DFT results

1. tetragonal SnScMg2 (No. 123), +2.4% (001) biaxial strain, out-of-plane dimension fixed: SG4 (remark: without LO-TO splitting) highest optical phonon frequency at Γ 259 cm^-1
2. orthorhombic Na3HF2 (No. 71), under uniaxial strain of -0.8% in the [001] direction: r2SCAN (remark: without LO-TO splitting) highest optical phonon frequency at Γ 836 cm^-1
3. Al2PSb (R3m), +0.75% uniaxial strain along [0001]: PBEsol (remark: without LO-TO splitting) highest optical phonon frequency at Γ 423 cm^-1
4. trigonal GaB2P2Sb (No. 156), 5 GPa: r2SCAN (remark: without LO-TO splitting) highest optical phonon frequency at Γ 759 cm^-1
5. monoclinic ZrHfMg2N4 (No. 10): PET-OMat-S (machine-learned potential) (remark: without LO-TO splitting) highest optical phonon frequency at Γ 642 cm^-1
6. cubic GaRe3 (No. 225), at the lattice parameters of Mn3Ga: PBEsol (remark: without LO-TO splitting) highest optical phonon frequency at Γ 311 cm^-1
7. cubic Lu2MgO4 (No. 227): PET-OMat-S+D3(BJ) (machine-learned potential) (remark: without LO-TO splitting) highest optical phonon frequency at Γ 580 cm^-1
8. AgInTe2 (R3m): vdW-DF-cx (remark: without LO-TO splitting) highest optical phonon frequency at Γ 184 cm^-1; vs observed: AgInTe2 (I-42d): highest zone-centre phonon = 168 cm⁻¹ (far-infrared reflectivity)